Calculated properties

According to r²SCAN, La2Co17 intermetallic in R-3m, no. 166 has a net magnetization of 1.5 Bohr magnetons per atom.

According to r²SCAN+rVV10, La2ThC2 in P-3m1 has a net magnetization of 0.0 Bohr magnetons per atom.

At the r²SCAN level, potassium copper selenide (KCu2Se2) in I4/mmm, no. 139 shows a volume per atom of 21 Å3/atom. Experimentally, KCu2Se2 (Fmmm) has a volume of 21.91 Å³/atom (diffraction).

At the an optimally tuned hybrid (PBE-based, with a spin-orbit correction) level, SnP2Se6 in R3 shows an offset of the lowest direct gap above the band gap, calculated with the optimally tuned hybrid of 0.15 eV.

According to r²SCAN, copper manganese fluoride (Cu2MnF6) in P21/c, no. 14 has a formation energy of -2.2 eV per atom.

At the r²SCAN level, ScHfFe4 in R-3m shows a volume per atom of 14 Å3/atom.

According to r²SCAN+U, NaNiBO3 in C2/c has a maximum magnetic moment on an individual atom of 1.72 Bohr magnetons, a magnetization of 0.00 T and a min(E_non-FM) − EFM of -6 meV per magnetic atom.

At the r²SCAN+rVV10 level, iron gold chloride (FeAu3Cl6) in R-3, no. 148 shows a theoretical density of 6.25 g/cc, a ΔE vs. competing phases of 17 meV/atom and a cohesive energy of 3.06 eV per atom.